Calculated properties

LaAuO3 (#57) by r2SCAN meta-GGA → bulk modulus B 116 GPa
LaNbO3(TeO3) (#2) by HSE06 hybrid DFT → formation energy -2.5 eV atom⁻¹
hübnerite (MnWO4) by HSE06 hybrid DFT → maximum local moment m_max 4.20 Bohr magnetons, spontaneous magnetization 0.00 T, energy of the lowest non-ferromagnetic order relative to the ferromagnetic state -9 meV per magnetic atom [experimental value: ordered moment = 4.6 μB (for Mn, at a low temperature, by neutron powder diffraction, on a polycrystal)]
MnPtBe (#107) by r2SCAN meta-GGA → crystallographic density Dx 11.22 g/cm³, energy relative to competing phases 152 meV per atom, E_coh per atom 4.72 eV atom⁻¹, electronic DOS g(EF) 0.37 per eV per atom